Simulation summary

## orthorhombic PtSi2C2Sn in Imm2, +2% uniaxial strain parallel to [100]
DFT (PBE) results
strain energy Es: 4.835 meV atom⁻¹
σ (uniaxial, tension positive): 5.276 GPa

## orthorhombic RuCoH3 in Cmcm
MACE-MPA-0 (machine-learned potential) results
V/N: 6.8 Å3/atom

## tetragonal Nb3P in I-42m
DFT (PBEsol) results
computed energy gap: 0.00 eV
lab value: Nb3P (Ti3P type (tP32), P42/n): band gap 0 eV (a metal, no gap)

## hexagonal NdFeCuSi3 in P-6m2
DFT (PBE) results
density: 6.421 g cm⁻³
average nearest-neighbor distance ⟨dNN⟩: 2.527 Å
cell length a: 5.177 Å
c: 3.876 Å
avg. NN distance at the Cu site (6 neighbors): 2.468 Å

## CsCl-type ruthenium monosilicide in Pm-3m, +1.2% [001]/[110] shear strain
DFT (PBEsol) results
remark: doubtful
DOS near EF (about ±0.2 eV): 0.124 states/eV per atom

## KLaTi2O6 in I-42m
DFT (PBEsol) results
remark: doubtful
CBM effective mass: 1.02 mₑ

## tetragonal BaSrHf2O6 in P4/mmm
DFT (PBE) results
remark: doubtful: it includes the strain energy of another functional's geometry
formation energy per atom: -3.42 eV/atom

## orthorhombic HfWO4 in Cmmm
DFT-LDA results
computed energy gap: 0.00 eV

## rhombohedral In2AsSb in R3m
DFT (PBEsol) results
V/N: 31.4 Å3/atom

## delta3-molybdenum mononitride
DFT (PBEsol) results
elastic stiffness c33: 794.9 GPa
elastic stiffness c44: 294.5 GPa
polycrystalline Poisson's ratio ν (Hill average): 0.237
isotropic aggregate VP: 8.544 km s⁻¹
polycrystalline transverse sound velocity: 5.014 km s⁻¹
θD^el: 772.8 K

## rutile GeO2 in P42/mnm
rigid-ion Morse (force field) results
energy relative to the P3121 phase: -32.71 meV atom⁻¹

## CdSn2GeO4 in Cm
rev-vdW-DF2 results
CBM effective mass: 0.90 mₑ

## cubic Cd4SnSiO8 in F-43m
DFT (PBE) results
formation energy per atom: -1.45 eV/atom

## Ti2S3Se, isolated sheet, +2% uniaxial strain along the shortest lattice vector
DFT (PBE) results
remark: doubtful
electron affinity χ: 5.92 eV

## L12 TaIr3 in Pm-3m
PET-OMat-S (machine-learned potential) results
bulk modulus: 308 GPa

## tetragonal SrCa6Sn in P4/mmm
DFT-LDA results
formation energy per atom: -0.23 eV/atom

## trigonal Nb4S6SeTe in P3m1
PBE+D3(BJ) results
remark: doubtful
DOS near EF (about ±0.4 eV): 0.731 states/eV per atom

## KBaI3 in P4/mbm
GLLB-SC results
computed minimum vertical band gap: 6.772 eV

## trigonal silicon carbide (SiC) in P3m1, under biaxial strain of -1.5% in the (0001) plane
EDIP (force field) results
V/N: 10.1 Å3/atom
lab value: unstrained SiC (R3m): volume 10.36 Å³/atom (diffraction)

## tetragonal Sr2FeO3F in P4/nmm
DFT (PBEsol) results
net spin moment: 0.62 Bohr magnetons per atom

## α-arsenic, +2.4% uniaxial strain parallel to [1-100]
SevenNet-l3i5+D3(BJ) (machine-learned potential) results
strain energy Es: 2.777 meV atom⁻¹
σ (uniaxial, tension positive): 1.800 GPa

## platinum disulfide (PtS2), isolated sheet, cell parameters taken from PtSe2
DFT (PBE) results
minimum optical phonon frequency ω_min at the Γ point (imaginary modes negative): 264.8 1/cm

## InGaN2 in P-4m2, +1% uniaxial strain along [100]
GFN1-xTB (tight binding) results
V/N: 14.9 Å3/atom

## Si7C4Ge3 in R3m, -2.25% biaxial strain in the (0001) plane, other dimensions held
DFT (r2SCAN) results
DOS near EF (about ±0.4 eV): 0.221 states/eV per atom

## KI in Fm-3m
revPBE+D3(BJ) results
V/N: 43.5 Å3/atom
lab value: volume 43.78 Å³/atom (diffraction)

## SnO2 in P6222
DFT (r2SCAN) results
V/N: 22.8 Å3/atom
lab value: SnO2 (P42/mnm): volume 11.91 Å³/atom (diffraction)

## Sn2SSe in P21/m
revPBE+SOC results
remark: doubtful: it includes the strain energy of another functional's geometry
relative energy vs. Pmn21 ordering: 0.075 meV atom⁻¹

## triclinic Ba6TiV5O18 in P1
DFT (r2SCAN) results
largest atomic spin magnetic moment: 1.700 μB

## Cs2PtBr6 in Fm-3m, on the lattice of Cs2PtI6
HSE06@PBE results
computed minimum vertical band gap: 2.735 eV

## trigonal SnHfS4 in P-3m1, cell parameters taken from SnPtS4
AM05 results
remark: doubtful: the gap is so narrow that the bands may be inverted
CBM effective mass: 0.42 mₑ

## tetragonal Tl2LiBiCl6 in P4/mmm
DFT (PBEsol) results
formation energy per atom: -1.13 eV/atom

## orthorhombic CaMgF4 in Cmcm
PBE+D3 results
formation energy per atom: -3.80 eV/atom